Crystal; Space group; Case; Theory; Result; experiment
alpha-PbO; -; -; r2SCAN+rVV10; V/N 19.8 A^3/atom; volume = 19.88 Å³/atom (300 K, diffraction)
V2O5; Fdd2; -; r2SCAN+U; density 2.38 g/cm^3; V2O5 (rhombic, Pmmn): density = 3.357 g/cm³ (291 K)
defect chalcopyrite CdGa2Se4; -; -; r²SCAN; calculated min. direct gap 1.95 eV; smallest direct gap = 2.32 eV (thiogallate, 300 K, allowed transition, optical)
SrTiO3; R-3; -; r2SCAN+rVV10; V/N 13.1 A^3/atom; SrTiO3 (Pm-3m): volume = 11.91 Å³/atom (diffraction)
NiIrPS3; P21; double counting: following, kelvin: 600; PBEsol+DMFT at 600 K; proportion of states on the magnetic ions at that gap's poorer edge 0.0 %; -
CaCu3Co4O12; Im-3; -; r²SCAN; "density 6.21 g/cm^3; energy relative to competing phases 8 meV/atom; cohesive energy per atom 4.60 eV/atom; density of states at the Fermi level 0.48 per eV per atom"; -
CsBiF6; R-3; -; r²SCAN; calculated min. direct gap 4.09 eV; -
NiAs-type MnSe; -; -; DFT (HSE06); HSE06 generalized Kohn–Sham gap underlying the G₀W₀ calculation 2.16 eV; -